Simulation summary

GGA-PBEsol gives SrCd [Pm-3m] (+3.38% shear strain between [001] and [110]) a mean nearest-neighbor separation of 3.392 Å, a shortest Cd nearest-neighbour distance of 3.392 Å and a maximum first-shell bond length around cadmium of 3.502 Å.
r²SCAN predicts that TiTaAl2 [P4/mmm, No. 123] (remark: without LO-TO splitting) has a highest phonon wavenumber at q = 0 (without LO–TO splitting) of 315 cm⁻¹.
r²SCAN predicts that InAlN2 [P3m1] (+0.8% biaxial strain in the (0001) plane) has an average volume per atom of 13.1 Å³ per atom.
BLYP gives WTa2 [P-3m1] a density of states within about 0.2 eV of the Fermi energy of 1.035 states/eV per atom and a mean Fermi velocity ⟨v_F⟩ of 4.428 10⁵ m/s.
GGA-PBE gives hexagonal TiB2 a density of states within about 0.4 eV of the Fermi energy of 0.124 states/eV per atom.
GGA-PBEsol gives zinc-blende CdS [F-43m] (+0.75% biaxial strain in the (110) plane) an arithmetic mean of the Voigt and Reuss shear moduli of 17.83 GPa, a VRH Young's modulus of 48.65 GPa, a total energy per atom referenced to zero strain of 0.666 meV/atom, a mean in-plane stress (negative in compression) of 0.654 GPa and a ν (Hill average) of 0.364. In the lab, unstrained CdS (P63mc) shows a Young's modulus of 42 GPa and a Poisson's ratio of 0.364 (isotropic average of measured elastic constants). In the lab, unstrained CdS (hexagonal, P63mc) shows a shear modulus of 15 GPa (293 K, polycrystal average from single-crystal data).
r²SCAN gives L1₁-ordered PtCu a ΔE_f of -0.19 eV per atom.
GGA-PBEsol gives InAlPAs [P3m1, No. 156] (under biaxial strain of +1.5% in the (0001) plane, other dimensions fixed) a mean nearest-neighbor separation of 2.455 Å, a shortest Al nearest-neighbour distance of 2.380 Å and a maximum first-shell bond length around aluminum of 2.511 Å.
r²SCAN predicts that SrLi [Pm-3m, No. 221] has an electrical resistivity at 300 K of 11.6 μΩ cm.
Stillinger-Weber (force field) gives CdZnS2 [P63mc] an average volume per atom of 22.2 Å³ per atom.
GGA-PBEsol gives HfTaC2 [P4/nmm, No. 129] a density of states within about 0.2 eV of the Fermi energy of 0.261 states/eV per atom, an arithmetic mean of the Voigt and Reuss shear moduli of 220.1 GPa, a VRH Young's modulus of 528.9 GPa, an elastic constant C11 of 566.4 GPa, an elastic constant C12 of 203.7 GPa and an elastic constant C13 of 109.9 GPa. In experiments on HfTaC2 (alloy, Fm-3m), the Young's modulus is 559.3 GPa.
GGA-PBEsol gives beta-brass (CuZn) [Pm-3m, No. 221] (under 4 GPa) a density of states within about 0.2 eV of the Fermi energy of 0.241 states/eV per atom, a mean Fermi velocity ⟨v_F⟩ of 13.55 10⁵ m/s, an intraband plasma frequency ω_p (isotropic average) of 9.836 eV and an orientationally averaged ρλ figure of merit of 6.937 10⁻¹⁶ Ω m².